CdZn₃SnO₆ in R3m, No. 160 by WC -> V/N 12.7 Å^3/atom
CaZnCdSO₆ in R3, No. 146 by B3PW91 (remark: doubtful: the cells may differ in a second way, such as a distortion that only some of them made, so their differences needn't come from the stated change) -> photon energy at which the absorption coefficient reaches 10 μm⁻¹ 5.716 eV
MnIr₂Sn in Fm3̄m, No. 225 by MS-PBEl -> magnetic moment 1.24 μB per atom
Tl₂CaPbBr₆ in Fm3̄m, No. 225 by PBEsol -> ΔH_f -1.21 eV atom⁻¹
ordered Sc₄As₀.₅P₀.₅Bi₃ in Immm, No. 71, -0.5% (100) biaxial strain by PBEsol -> density of electronic states g(E) within roughly 0.4 eV on either side of the Fermi level 0.282 states/eV per atom, elastic strain energy 0.518 meV atom⁻¹, average of the two in-plane principal stresses (tension taken as positive) -0.659 GPa
AgHS in Pmc2₁, No. 26 by GLLB-SC -> computed direct gap E_g,dir 2.297 eV
MgPtPd₂ in P4/mmm, No. 123 by PET-OMat-S (machine-learned potential) -> lowest q = 0 optical phonon frequency ν_opt (minus sign if imaginary) 117.5 cm⁻¹
LaScO in P4/nmm, No. 129 by TM -> density of electronic states g(E) within roughly 0.2 eV on either side of the Fermi level 1.111 states/eV per atom
Ba4Cu2Au in P-1, P-1 order by r2SCAN -> crystallographic density D_x 5.326 g/cm3, average nearest-neighbor distance 2.912 Å, lattice parameter along the a axis 8.061 Å, lattice parameter b 8.264 Å, c 9.721 Å
Al₄CO₄ in Cmc2₁, No. 36, +1% (001) biaxial strain by M06-HF -> computed band gap E_g 10.21 eV
ZnNi₅ in Cmmm, No. 65, +1.5% strain applied along the [100] axis by PBEsol+DMFT -> maximum long-time d-shell magnetic moment in the paramagnetic phase 0.251 μB, maximum instantaneous local moment of a d shell 1.013 μB, mass enhancement factor 2.072
ordered Al₀.₆In₀.₄N in Immm, No. 71 by r2SCAN -> crystallographic density D_x 6.217 g/cm3, average nearest-neighbor distance 2.095 Å, lattice parameter along the a axis 3.033 Å, lattice parameter b 4.380 Å, c 15.31 Å, mean bond length between the Al site and its 6 nearest neighbours 2.136 Å
ScPb₂TaO₆ in P4/mmm, No. 123 by HSE06 -> computed direct gap E_g,dir 3.188 eV
NiAg₂Al₃ in P3m1, No. 156 by r2SCAN -> density of electronic states g(E) within roughly 0.2 eV on either side of the Fermi level 0.368 states/eV per atom
ZrNbSi₂Bi₂ in P4mm, No. 99, -1.2% strain applied along the [001] axis by PBEsol -> computed band gap E_g 0.00 eV
Pt₂Si₃ in P6₃/mmc, No. 194, at 4 GPa by r2SCAN -> lattice parameter along the a axis 3.879 Å, c 11.95 Å, crystallographic density D_x 10.12 g/cm3, average nearest-neighbor distance 2.446 Å, minimum first-shell distance around Pt 2.404 Å, d_max from Pt to its first coordination shell 2.694 Å [experiment: Pt2Si3 (P63/mmc): a = 3.841, c = 11.924 Å (film, X-ray diffraction)]